First-principles data

hybrid DFT (HSE06) predicts that BeHgS2 (#26) has a volumetric mass density of 5.889 g/cm^3, a mean nearest-neighbour (NN) spacing of 2.221 Å, a unit-cell parameter a of 3.689 Å, a unit cell dimension b of 6.688 Å, a lattice constant c of 6.257 Å and an average nearest-neighbor distance at the 4-coordinate Hg site of 2.541 Å. WC predicts that Sc3RuAg2 (#123) has a DOS within ~0.2 eV of E_F of 0.694 states/eV per atom. HSE12 gives V2MoAu (#129) a computed band gap E_g of 0.00 eV. r²SCANh gives PbCdSe2 (#166) a computed band gap E_g of 1.12 eV. r²SCAN+D3(BJ) predicts that AlP (P42/mnm) has a ΔE relative to the ZB phase of 78.97 meV per atom. Measurements on ZrO2 (monoclinic, P21/c) find a highest zone-centre phonon of 753 cm⁻¹ (powder, Raman spectroscopy). r²SCAN+D3(BJ) predicts that cubic zirconium dioxide (#225) (remark: without LO-TO splitting) has a highest-frequency Γ mode without LO–TO splitting of 580 cm^-1. r²SCAN+D3(BJ) gives InGa3Te2S2 (#156) (P = 3 GPa) a unit-cell parameter a of 3.822 Å, a lattice constant c of 15.71 Å, a volumetric mass density of 5.376 g/cm^3, a mean nearest-neighbour (NN) spacing of 2.483 Å, a shortest S–neighbor distance in the first coordination shell of 2.392 Å and a longest S–neighbour distance in the first coordination sphere of 2.393 Å. DFT (r2SCAN) predicts that GaAl3P3Sb (#25) (remark: doubtful) has a m_e* of 0.30 m_e. PET-OMat-S (machine-learned potential) gives CuAu2InSb2 (P-4m2) (remark: without LO-TO splitting) a highest-frequency Γ mode without LO–TO splitting of 140 cm^-1. DFT (r2SCAN) predicts that CsK2Rb2F5 (C2/m) has a static dielectric constant κ of 6.7. DFT-PBEsol gives HfTiCN (#160) a DOS within ~0.2 eV of E_F of 0.298 states/eV per atom, an average v_F of 6.709 10⁵ m/s, a direction-averaged ω_p of 6.190 eV, an ω_p (basal plane) of 6.141 eV, a bare c-axis plasma frequency ω_p,c of 6.286 eV and a ρ × λ (directional average) of 9.433 10⁻¹⁶ Ω m². DFT (r2SCAN) gives Mg4Zn2S4TeSe (Cm) an average distance from Se to its 4 nearest neighbors of 2.533 Å and an average distance from Te to its 4 nearest neighbors of 2.689 Å. DFT (LDA) gives Ca2AlO4 (I4/mmm) a cell volume per atom of 11.0 A^3/atom. DFT-PBEsol gives CrAu5 (#123) (remark: not the ground state) a cell volume per atom of 16.6 A^3/atom. Measurements on unstrained Ge (Fd-3m) find a highest zone-centre phonon of 301 cm⁻¹ (Raman spectroscopy). DFT-PBEsol predicts that 4H-germanium (#194) ((11-20) biaxial strain, ε_∥ = +3.6%, ε_⊥ = 0) (remark: without LO-TO splitting) has a highest-frequency Γ mode without LO–TO splitting of 263 cm^-1. In experiments on LaPt5 (CaCu5 type, P6/mmm), the band gap is 0 eV (a metal, no gap). DFT (r2SCAN) gives LaPt5 (#65) a computed band gap E_g of 0.00 eV. PET-MAD-S 1.6 (machine-learned potential) predicts that SrAu2GaSn (#119) has a frequency of the lowest Γ-point optical mode (negative values denote imaginary frequencies) of 39.04 cm^-1. DFT (LDA) predicts that Cu2O (copper(I) oxide) (#225) has a frequency of the lowest Γ-point optical mode (negative values denote imaginary frequencies) of -294.1 cm^-1. PET-OMat-S (machine-learned potential) gives NiPd2Zn (Fm-3m) an isotropic shear modulus μ (Hill approximation) of 36.47 GPa, a VRH-averaged elastic modulus E of 101.6 GPa, an elastic constant C11 of 164.4 GPa, an elastic constant C12 of 153.5 GPa, an elastic constant C44 of 96.88 GPa and a ν_H of 0.392. optPBE-vdW predicts that B2NAs (#115) ([001] axis strained uniaxially by -1.6%) has an E_strained − E_unstrained of 3.074 meV per atom and a uniaxial normal stress (compression negative) of -6.132 GPa. DFT (r2SCAN) predicts that TaNb3P4 (#8) has a formation energy of -1.09 eV atom⁻¹. DFT-PBEsol gives ZrMo3CN3 (P3m1) (on the lattice of TiMo3CN3) a DOS within ~0.2 eV of E_F of 0.366 states/eV per atom. PET-OMat-S (machine-learned potential) gives Sc5Cr (Cmmm) (remark: not the ground state) a formation energy of 0.13 eV atom⁻¹. r²SCAN+D3(BJ) predicts that Ag4CaBi2 (#166) has a formation energy of -0.21 eV atom⁻¹.